Simulation summary

We ran HSE06 on Ba3Sr4O7 in C2/m and found that its calculated Eg (direct) is 4.09 eV, its crystal density is 5.51 g cm⁻³ and its energy relative to the most stable decomposition products is 22 meV per atom.

When Gd3CuO6 in R-3 is calculated with r2SCAN+U (remark: the magnetic order is undecided), the largest site-resolved magnetic moment is 6.83 μB, the magnetic polarization J is 1.59 T and the ferromagnetic stabilization energy relative to the lowest competing magnetic order is -12 meV per magnetic atom.

When Bi2CuFeO6 in R3 is calculated with r2SCAN+U, the formation energy per atom is -1.24 eV per atom.

We ran G0W0@r2SCAN on Mg2ZnTe3 in Cc and found that its calculated smallest vertical QP gap minus fundamental QP gap (G₀W₀ without e–h interaction) is 0.00 eV.

We ran r2SCAN on Co13Pt3 in Amm2 and found that its crystal density is 11.96 g cm⁻³, its energy relative to the most stable decomposition products is 72 meV per atom, its atomisation energy per atom is 4.92 eV per atom and its N(EF) is 0.77 per eV per atom.

We ran the RPA on formation and cohesion (on r2SCAN's orbitals) on BaCuSF in P4/nmm and found that its RPA cohesive energy is 4.42 eV per atom and its RPA energy of formation ΔEf is -2.289 eV per atom.

When FeTiO3 in P-1 (transition: Néel) is calculated with HSE06 fit to orders, Monte Carlo, the T_N from exchange constants fitted to HSE06 energies of spin configurations is 38 K. Experimentally, FeTiO3 (ilmenite, R-3) has a Néel temperature of 57 K (approximate).

When Fe2Ir3 in R-3m is calculated with r2SCAN, the largest site-resolved magnetic moment is 3.08 μB, the magnetic polarization J is 0.00 T, the absolute DOS spin polarization at EF is 0.00 % and the ferromagnetic stabilization energy relative to the lowest competing magnetic order is -61 meV per magnetic atom.

When Co3In2Ge2(011) in Immm is calculated with r2SCAN, the E_vac − EF is 4.44 eV.

When GdCuO2 in R-3m is calculated with r2SCAN+U+rVV10, the largest site-resolved magnetic moment is 6.85 μB, the magnetic polarization J is 0.00 T and the ferromagnetic stabilization energy relative to the lowest competing magnetic order is -5 meV per magnetic atom.

When CeFe2Al10 in Cmcm is calculated with r2SCAN, the modulus of rigidity (G) is 80 GPa and the modulus of elasticity in tension is 188 GPa.

We ran r2SCAN on Hg3ZnTe4(001) in I-42m and found that its valence band maximum below the vacuum level is 5.27 eV.

When BeTe in F-43m is calculated with DD-RSH-CAM, the calculated Eg (DD-RSH-CAM) is 2.94 eV. In the lab, it shows a band gap of 2.8 eV.

We ran r2SCAN on CuRuO4 in Cmmm and found that its formation energy per atom is -0.86 eV per atom.

We ran r2SCAN on ScCu3Ga2 in P6/mmm and found that its volume is 14.8 A^3/atom.

We ran r2SCAN on GeSi7(001) in P1 (remark: may be polar) and found that its E_surf is 1.59 J/m2.

We ran r2SCAN on the (110) surface of LiTa3O8 in C2/c and found that its valence band maximum below the vacuum level is 8.95 eV.

We ran r2SCAN+rVV10 on Y(OH)2Cl in P21/m and found that its formation energy per atom is -2.36 eV per atom.

When Bi12SnO20 in I23 is calculated with HSE06, the calculated Eg (direct) is 3.97 eV and the calculated band gap with SOC is 3.22 eV. Experiment gives it a band gap of 2.86 eV (powder, 295 K, diffuse reflectance).

We ran r2SCAN on Fe3CoGa in R-3m and found that its net magnetization is 1.84 μB per atom.

We ran r2SCAN on the (103) surface of MnFe5 in P4/mmm and found that its E_surf is 2.38 J/m2.

When TaV5C4(001) in C2/m is calculated with r2SCAN, the E_surf is 2.83 J/m2.

When Li3MoO4 in P-1 (start: r²SCAN) is calculated with G0W0@r2SCAN, the lowest direct r2SCAN+G0W0 bandgap is 2.52 eV and the smallest vertical gap minus band gap by single-shot GW on r2SCAN orbitals is 0.13 eV.

When thiospinel CuTi2S4 is calculated with PBEsol, the bulk elastic modulus is 108 GPa.

We ran the Hubbard-I limit (on PBEsol, with multiplets scaled to measurement) on Sm2Os2Al in Immm and found that its unoccupied 4f level position (EF = 0) is 1.39 eV and its valency of the lanthanide ion within Hubbard-I is 3.

We ran r2SCAN on Nb4O5 in I4/m and found that its net magnetization is 0.00 μB per atom.

When tetragonal Sr2ZnMoO6 is calculated with r2SCAN, the volume is 12.4 A^3/atom. Experimentally, it has a volume of 12.46 Å³/atom (diffraction).

We ran r2SCAN on NbAu in Cmme and found that its crystal density is 13.63 g cm⁻³, its energy relative to the most stable decomposition products is 41 meV per atom, its atomisation energy per atom is 5.07 eV per atom and its N(EF) is 0.63 per eV per atom.

We ran PBEsol+DMFT at 600 K with J = 0.57 eV and a fixed double counting, paramagnetic on low-temperature Mn4Al11 (j: 0.57, double counting: fixed, bands: pbesol, kelvin: 600) and found that its charge gap of the paramagnetic DMFT solution is 0.0 eV, its DMFT mass enhancement is 2.01, its DMFT-calculated electronic heat capacity coefficient per f.u. is 50.1 mJ/(mol K²), its DMFT long-time local moment along one axis in the paramagnetic state, maximum over sites is 0.97 μB and its highest DMFT-calculated instantaneous local moment along the quantization axis is 2.06 μB.

When BaS3 in P-421m is calculated with AFQMC on cohesion (against r2SCAN), the ΔE_coh (AFQMC − DFT) is 0.04 eV per atom.

When CaFe2O4-type BaLa2O4(001) is calculated with r2SCAN, the E_surf is 0.66 J/m2.

We ran HSE06 on Sb16Te3 in R-3m and found that its calculated band gap is 0.00 eV.